Within DFT-r2SCAN, Pt$_{4}$S$_{3}$O (I$\bar{4}$2m) is found to have a bulk modulus of 153 GPa.
WSi5C6 (P3m1) was studied in r2SCAN+D3(BJ)-ATM, where its theoretical bandgap equals 0.00 eV.
L10 FePt (P4/mmm) was studied in PBEsol+SOC, where its density of states within about 0.2 eV of the Fermi energy equals 0.663 states/eV per atom, its largest single-site spin moment (m$_{max}$) equals 2.812 μ_B and its largest magnitude of the atomic orbital moment μ$_{L}$ equals 0.062 μ_B. When FePt (P4/mmm) is measured, the ordered moment is 2.8 μB (for Fe, by neutron diffraction, on a bulk sample).
CdZn$_{2}$Se$_{3}$ (cadmium zinc selenide) (P3m1) (at 1.5 GPa) was studied in DFT-HSE06, where its lowest ω$_{opt}$(Γ) (< 0 if imaginary) equals 37.41 cm-1.
Within vdW-DF, 2H-WS2 (P63/mmc) (+1.5% biaxial strain in the (0001) plane) is found to have a theoretical lowest direct bandgap of 1.484 eV. Measurements on unstrained WS2 (P63/mmc) find a smallest direct gap of 2.0 eV (300 K, A exciton transition energy, exciton binding not added).
Within DFT-HSE06, cubic calcium metasilicate perovskite (Pm$\bar{3}$m) is found to have a theoretical bandgap of 5.90 eV.
CaTiPt$_{2}$Sn intermetallic (I$\bar{4}$m2) was studied in DFT-HSE06, where its density of states within about 0.2 eV of the Fermi energy equals 0.573 states/eV per atom.
Ge$_{3}$Si (R3m) was studied in GFN1-xTB (tight binding), where its theoretical bandgap equals 0.21 eV.
SrAuZn$_{2}$Ge (strontium gold zinc germanide) (I4mm) was studied in PET-OMat-S (machine-learned potential), where its lowest ω$_{opt}$(Γ) (< 0 if imaginary) equals 64.04 cm-1.
Within mBJ, SnZrSe$_{4}$ (tin zirconium selenide) (I$\bar{4}$) is found to have a theoretical bandgap of 1.38 eV.
TaO$_{2}$ (tantalum dioxide) (P4$_{2}$/mnm) (on the lattice of VO2) was studied in WC, where its theoretical bandgap equals 0.00 eV. Experimentally, TaO2 (P42/mnm) has a band gap of 0.3 eV (film, spectroscopic ellipsometry).
Within DFT-HSE06, Y$_{4}$Se$_{5}$S (P$\bar{1}$) (remark: doubtful: it includes the strain energy of another functional's geometry) is found to have a mixing energy relative to Y$_{2}$Se$_{3}$ and Y$_{2}$S$_{3}$ in the C2/c structure of 10.68 meV/atom.
Within MACE-MPA-0 (machine-learned potential), Ca$_{3}$SrTaNbO$_{9}$ (P3m1) is found to have a maximum zone-centre phonon frequency ω$_{max}$ of the modelled cell of 859.5 cm-1.
Within HSE06+D3(BJ), Re$_{2}$S$_{3}$Te (Pm) is found to have an E$_{f}$ of -0.41 eV per atom.
Within DD-RSH-CAM, RbHSe (rubidium hydrogen selenide) (P2$_{1}$/m) is found to have a theoretical lowest direct bandgap of 5.070 eV.
Within MS1, YHfPdCu intermetallic (F$\bar{4}$3m) is found to have an E$_{f}$ of -0.42 eV per atom.
Within DFT-PBEsol, Ga4C3 (R-3m) (+1.6% biaxial strain in the (0001) plane) is found to have a volume of 12.6 A^3/atom.
YRuSi (P4/nmm) was studied in DFT-HSE06, where its density of states within about 0.2 eV of the Fermi energy equals 0.496 states/eV per atom, its VRH shear modulus G equals 69.57 GPa, its Young's modulus (Voigt–Reuss–Hill average) equals 172.6 GPa, its C$_{11}$ equals 244.9 GPa, its C$_{12}$ equals 82.80 GPa and its C$_{13}$ equals 62.11 GPa.
Within PET-MAD-S 1.6 (machine-learned potential), IrAg$_{2}$CuAl$_{4}$ intermetallic (P3m1) (-1.6% uniaxial strain along [11-20]) (remark: without LO-TO splitting) is found to have a highest optical phonon frequency at Γ of 378 cm-1.
Hf$_{2}$TiTe$_{3}$H$_{6}$ (Cm) was studied in DFT-PBEsol, where its volume equals 12.8 A^3/atom.
Within MGGAC, CSi7 (P-4m2) is found to have a theoretical lowest direct bandgap of 0.257 eV.
Within WC, ScAlN2 (P-4m2) (+1% biaxial strain in the (001) plane) is found to have a volume of 12.4 A^3/atom.
A15 Mo$_{3}$Al was studied in DFT-PBEsol, where its density of states within about 0.4 eV of the Fermi energy equals 0.430 states/eV per atom and its maximum zone-centre phonon frequency ω$_{max}$ of the modelled cell equals 353.1 cm-1.
WMoPt$_{2}$ intermetallic (Pmmm) was studied in DFT-PBEsol, where its bulk modulus equals 314 GPa.